DFT results

## MgTe [Fm-3m]
PET-MAD-S 1.6+D3(BJ) (machine-learned potential) results
V/N: 25.7 Å3/atom
experiment: MgTe (P63mc): volume 32.42 Å³/atom (diffraction)

## tetragonal SrNi₂BiP [I4mm, no. 107]
r2SCAN meta-GGA results
V/N: 20.3 Å3/atom

## hexagonal Cu₂BiSb [P-6m2, no. 187], under biaxial strain of -1% in the (0001) plane
BLYP results
V/N: 22.5 Å3/atom

## monoclinic ordered NbAs₀.₂₅P₀.₇₅ [Cm, no. 8], under biaxial strain of -0.8% in the (100) plane
PET-MAD-S 1.6 (machine-learned potential) results
V/N: 16.2 Å3/atom